orthorhombic W3Re (space group Immm), uniaxially strained by +3% along [001]
functional: GGA-PBEsol
remark: without LO-TO splitting
ω_max(Γ): 199 cm^-1

tetragonal TiNbCo4Al2 (space group P4/mmm)
functional: GGA-PBEsol
density of states within about 0.2 eV of the Fermi energy: 0.512 states/eV per atom
electron spin polarization in an energy window around E_F: 69.97 %
maximum atom-resolved spin moment: 0.784 μB

cubic Ag2O (space group Pn-3m), -2.4% biaxial strain in the (001) plane, other dimensions held
functional: PET-OMAD-S+D3(BJ) (machine-learned potential)
E_strain: 11.76 meV per atom
half-trace of the in-plane stress tensor (compression negative): -4.882 GPa

tetragonal CdCu2O3 (space group I-4m2)
functional: PET-OMat-S (machine-learned potential)
elastic constant C44: 30.13 GPa

trigonal TiSnS4 (space group P-3m1), -1.2% biaxial strain parallel to (0001)
functional: PBE+D3(BJ)
minimum optical phonon frequency ω_min at the Γ point (imaginary modes negative): 34.70 cm^-1

monoclinic ScAlO3 (space group C2/m)
functional: SevenNet-0 (machine-learned potential)
E_form: -3.22 eV per atom

wurtzite SiGe (space group P63mc)
functional: GW (G0W0 from PBE)
calculated direct band gap: 0.769 eV

rhombohedral TiTa2NbC4 (space group R3m), -2% biaxial strain parallel to (0001)
functional: GGA-PBEsol
average volume per atom: 10.4 Å³/atom

hexagonal LaCo3Si2 (space group P6/mmm)
functional: GGA-PBEsol
density: 7.364 g/cm³
⟨d_NN⟩: 2.434 Å
a-axis lattice constant: 5.279 Å
c lattice constant: 3.475 Å
mean distance d_avg of the 8 nearest atoms from the Co site: 2.475 Å

cubic CaMgGe (space group F-43m)
functional: r²SCAN
m_h* (harmonic average over directions): 0.964 m0
VRH shear modulus G: 31.62 GPa
modulus of elasticity (Hill average): 76.93 GPa
elastic constant C11: 103.6 GPa
elastic constant C12: 16.08 GPa

hexagonal MoP
functional: GGA-PBEsol
average volume per atom: 14.2 Å³/atom
expt.: volume 14.35 Å³/atom (diffraction)

orthorhombic Ba3SnTi2O9 (space group Amm2)
functional: TPSS
remark: doubtful
m_h* (harmonic average over directions): 1.179 m0

tetragonal CsRbI2 (space group P4/mmm)
functional: AM05
average volume per atom: 46.8 Å³/atom

tetragonal LuBiGa2O6 (space group P4/mmm)
functional: GGA-PBEsol
minimum optical phonon frequency ω_min at the Γ point (imaginary modes negative): -190.1 cm^-1

tetragonal ScYN2 (space group P4/mmm)
functional: GGA-PBE
incompressibility: 176 GPa

hexagonal ZrBeSi (space group P63/mmc), +0.75% biaxial strain parallel to (10-10)
functional: revTPSS
average volume per atom: 14.5 Å³/atom

trigonal HfMo2ReS8 (space group P3m1), uniaxially strained by -4.5% along [0001]
functional: LDA
density of states within about 0.4 eV of the Fermi energy: 0.289 states/eV per atom
maximum atom-resolved spin moment: 0.000 μB

cubic perovskite BaZrO3, +2% biaxial strain parallel to (111)
functional: LAK
calculated direct band gap: 3.782 eV
expt.: unstrained BaZrO3 (cubic perovskite, Pm-3m): smallest direct gap 5.3 eV (Γ-Γ)

cubic NbCo2 (space group Fd-3m)
functional: PET-OMat-S (machine-learned potential)
aggregate compressional wave velocity V_P: 6.166 km/s
shear sound speed (polycrystalline): 3.474 km/s
Debye temperature derived from elastic moduli: 493.9 K
expt.: Debye temperature 495 K (MgCu2 type, calorimetric, extrapolated to 0 K)

monoclinic IrCo (space group Pm), (010) plane strained biaxially by -3%, remaining dimensions unchanged
functional: GGA-PBE
calculated VBM–CBM gap: 0.00 eV

GaInO3 (space group R32), +0.75% uniaxial strain along [0001]
functional: GGA-PBEsol
calculated direct band gap: 1.737 eV
expt.: unstrained GaInO3 (β-Ga2O3 type, C2/m): band gap 3.3 eV (approximate)

monoclinic PtPd3Si4 (space group Pm)
functional: GGA-PBE
average volume per atom: 15.1 Å³/atom

orthorhombic MgSc2V2Cd (space group Cmmm), +2.4% biaxial strain parallel to (001)
functional: WC
remark: doubtful
density of states within about 0.2 eV of the Fermi energy: 0.600 states/eV per atom

Hf3TiO8 (space group Immm), +1.5% uniaxial strain along [100]
functional: PET-OMat-S (machine-learned potential)
E_strain: 3.152 meV per atom
longitudinal stress in uniaxial tension (+) or compression (−): 5.453 GPa

orthorhombic In4Te2SeS (space group Fmm2), -1% biaxial strain parallel to (010)
functional: PET-OMat-S (machine-learned potential)
E_strain: 0.996 meV per atom
half-trace of the in-plane stress tensor (compression negative): -0.518 GPa

cubic NiZr (space group Pm-3m)
functional: GGA-PBE
incompressibility: 138 GPa

rhombohedral Ga8P7As (space group R3), -1% biaxial strain parallel to (0001)
functional: GGA-PBEsol
a-axis lattice constant: 9.358 Å
c lattice constant: 11.62 Å
density: 4.800 g/cm³
⟨d_NN⟩: 2.331 Å
minimum first-shell distance around P: 2.320 Å
maximum distance from P to its first-shell neighbors: 2.400 Å

Zr3Si3N8 (space group R3), -4.5% biaxial strain in the (0001) plane, other dimensions held
functional: GGA-PBE
calculated VBM–CBM gap: 2.76 eV

monoclinic YScAl2N4 (space group P2/m), (001) plane strained biaxially by -1.5%, remaining dimensions unchanged
functional: GW (G0W0 from PBE)
calculated VBM–CBM gap: 1.37 eV

trigonal WTi3CN3 (space group P3m1), uniaxially strained by +1% along [11-20]
functional: GGA-PBE
a-axis lattice constant: 2.934 Å
c lattice constant: 10.95 Å
density: 7.717 g/cm³
⟨d_NN⟩: 2.135 Å
minimum first-shell distance around C: 2.107 Å
maximum distance from C to its first-shell neighbors: 2.192 Å

CuAu-ordered AlGaAs2 (space group P-4m2), -3% biaxial strain parallel to (110)
functional: GGA-PBE
remark: without LO-TO splitting
ω_max(Γ): 367 cm^-1

rhombohedral CdZnSSe (space group R3m), +1% biaxial strain parallel to (0001)
functional: Stillinger-Weber (force field)
minimum optical phonon frequency ω_min at the Γ point (imaginary modes negative): 93.30 cm^-1